First-principles data

HSE06 run on rock-salt CaO in Fm-3m, Ge substituting for O, 6.25% Ge (remark: doubtful) finished: calculated largest energy gap near the Fermi level = 1.505 eV [experiment: undoped CaO (rocksalt, Fm-3m): band gap = 6.9 eV]
RS-DDH run on Ruddlesden-Popper Sr2TiO4 finished: calculated largest energy gap near the Fermi level = 4.086 eV, calculated energy gap between occupied and unoccupied states = 4.086 eV [experiment: band gap = 3.5 eV (powder, UV-Vis against BaSO4)]
HSE06 run on La3MnGaS7 in P63, hexagonal, As substituting for S (site 1 of 3), on 1 of 14 sublattice sites (remark: not the ground state) finished: calculated largest energy gap near the Fermi level = 2.127 eV, calculated energy gap between occupied and unoccupied states = 0.201 eV, total spin moment per cell = 9 Bohr magnetons, largest atomic spin magnetic moment = 4.409 Bohr magnetons
HSE03 run on ordered In0.25Ga0.5Al0.25Sb in I-4, tetragonal finished: calculated largest energy gap near the Fermi level = 0.800 eV, calculated energy gap between occupied and unoccupied states = 0.800 eV